crystal, space group, case, method, remark, result, measured
AgTeS2, Pmn2_1, -1% biaxial strain parallel to (010), r2SCAN+SOC, "doubtful: the average over energy may be far from the value at the Fermi level itself, and can even change the other way", density of states within about 0.2 eV of the Fermi level 0.190 states/eV per atom, -
Ta3Pt4Cu, Pmmm, same cell size and shape as Ta3Ru4Cu, GGA-PBEsol, -, density of states within about 0.2 eV of the Fermi level 0.682 states/eV per atom, -
ZrPt3Ge2Si2, Pm, -, LDA, -, density of states within about 0.2 eV of the Fermi level 0.403 states/eV per atom, -
CaMnAsH, P4/nmm, at 10 GPa, LDA, -, density of states within about 0.2 eV of the Fermi level 0.357 states/eV per atom; spin polarisation near the Fermi level -17.46 %; largest spin moment on one atom 1.540 μB; magnetocrystalline anisotropy (positive for an easy axis) 0.072 meV/atom; magnetocrystalline anisotropy per volume (positive for an easy axis) 0.884 MJ/m³; orbital moment of the most magnetic element 0.041 μB, -
Mg5In, Amm2, -, rMS-RPBEl, -, density of states within about 0.2 eV of the Fermi level 0.417 states/eV per atom, -
1T-PdSe2, P-3m1, -2.4% uniaxial strain along [0001], WC, -, density of states within about 0.2 eV of the Fermi level 0.411 states/eV per atom; mean Fermi velocity 5.318 10⁵ m/s, -
RhPdNi2Ge2, P4mm, -, LDA, -, density of states within about 0.2 eV of the Fermi level 0.398 states/eV per atom, -
β-niobium hemicarbide, -, "[11-20] axis strained by -3%, remaining dimensions unchanged", r²SCAN, -, "density of states within about 0.2 eV of the Fermi level 0.406 states/eV per atom; energy relative to the unstrained cell 17.62 meV/atom; uniaxial stress, positive in tension -13.43 GPa", -
Mo3Sb, Pm-3n, -, MS-B86bl, -, density of states within about 0.2 eV of the Fermi level 0.682 states/eV per atom, -
columbium (Nb), Im-3m, -, LDA, -, density of states within about 0.2 eV of the Fermi level 1.505 states/eV per atom; mean Fermi velocity 5.699 10⁵ m/s, -
Ag2TiN2, P-3m1, -, r2SCAN+SOC, -, density of states within about 0.2 eV of the Fermi level 0.232 states/eV per atom, -
HfVSeTe3, Pm, -, r2SCAN+rVV10, -, density of states within about 0.2 eV of the Fermi level 0.356 states/eV per atom; spin polarisation near the Fermi level 44.89 %; shear modulus (Hill average) 18.70 GPa; Young's modulus (Hill average) 47.06 GPa; largest spin moment on one atom 1.782 μB; Poisson's ratio (Hill average) 0.258, -
ScPt5As, P4/mmm, -, HSE, -, density of states within about 0.2 eV of the Fermi level 0.123 states/eV per atom; shear modulus (Hill average) 82.70 GPa; Young's modulus (Hill average) 219.7 GPa; elastic constant C11 307.0 GPa; elastic constant C12 177.3 GPa; elastic constant C13 157.3 GPa, -
L12 Fe3Ga, -, under uniaxial strain of +2% in the [110] direction, r²SCAN, -, "density of states within about 0.2 eV of the Fermi level 0.403 states/eV per atom; mean Fermi velocity 3.653 10⁵ m/s; spin polarisation near the Fermi level -38.47 %; largest spin moment on one atom 2.608 μB; energy relative to the unstrained cell 1.496 meV/atom; uniaxial stress, positive in tension 1.853 GPa", unstrained Fe3Ga (Fm-3m): ordered moment 2.5 μB (for Fe)
Sc4Co2NiZn, R-3m, -, LDA, -, density of states within about 0.2 eV of the Fermi level 0.718 states/eV per atom, -
platinum(IV) selenide (PtSe2), Pnnm, -, r²SCAN, -, density of states within about 0.2 eV of the Fermi level 0.503 states/eV per atom, -
B2Al2NP3, P3m1, under uniaxial strain of +1% in the [11-20] direction, LDA, -, density of states within about 0.2 eV of the Fermi level 0.076 states/eV per atom, -
Rh2RuAl4, R3m, -, HSE, "doubtful: the average over energy may be far from the value at the Fermi level itself, and can even change the other way", density of states within about 0.2 eV of the Fermi level 0.481 states/eV per atom, -
NbVPd6, P-6m2, -, GGA-PBEsol, -, density of states within about 0.2 eV of the Fermi level 0.762 states/eV per atom; spin polarisation near the Fermi level 19.60 %; largest spin moment on one atom 1.274 μB, -
Ni3AlSi2, P4/mmm, at 2.5 GPa, r²SCAN, -, density of states within about 0.2 eV of the Fermi level 0.230 states/eV per atom, -
FeCo4Pd, P6/mmm, -, mBEEF, -, density of states within about 0.2 eV of the Fermi level 0.790 states/eV per atom; spin polarisation near the Fermi level -65.94 %; largest spin moment on one atom 3.004 μB, -
AuGaSe2, C2/m, on the lattice of AuAlSe2, WC, -, density of states within about 0.2 eV of the Fermi level 0.073 states/eV per atom, -
TaPd2Ni, I4/mmm, -, GGA-PBEsol, -, density of states within about 0.2 eV of the Fermi level 0.389 states/eV per atom; mean Fermi velocity 4.642 10⁵ m/s; shear modulus (Hill average) 103.6 GPa; Young's modulus (Hill average) 271.9 GPa; elastic constant C11 326.2 GPa; elastic constant C12 216.8 GPa, -
Cr3GeP, Cmcm, -, r²SCAN, -, density of states within about 0.2 eV of the Fermi level 0.923 states/eV per atom, -
YIrGe2, Cmcm, same cell size and shape as YCoGe2, rMS-RPBEl, -, density of states within about 0.2 eV of the Fermi level 0.405 states/eV per atom, -
CuRu4Ni3, P2/m, -, GGA-PBEsol, "doubtful: the average over energy may be far from the value at the Fermi level itself, and can even change the other way", density of states within about 0.2 eV of the Fermi level 1.292 states/eV per atom, -
TaNbW2, Fm-3m, -, HSE, -, density of states within about 0.2 eV of the Fermi level 0.610 states/eV per atom; mean Fermi velocity 8.052 10⁵ m/s, -
ordered Ta3Ga0.5Al0.5, P-6m2, same cell size and shape as Zr6GaAl, r²SCAN, -, density of states within about 0.2 eV of the Fermi level 1.350 states/eV per atom, -
LaPt4Si, Cmmm, -, HSE, -, density of states within about 0.2 eV of the Fermi level 0.347 states/eV per atom, -
Sr4Zn, I4/mmm, +1.2% biaxial strain parallel to (100), GGA-PBEsol, -, "density of states within about 0.2 eV of the Fermi level 0.971 states/eV per atom; energy relative to the unstrained cell 1.661 meV/atom; mean in-plane stress, positive in tension 0.511 GPa", -
B19 MoIr, Pmma, -, WC, -, density of states within about 0.2 eV of the Fermi level 0.679 states/eV per atom; mean Fermi velocity 5.423 10⁵ m/s, -
HfTa4, Fmmm, -, r²SCAN, -, density of states within about 0.2 eV of the Fermi level 1.394 states/eV per atom, -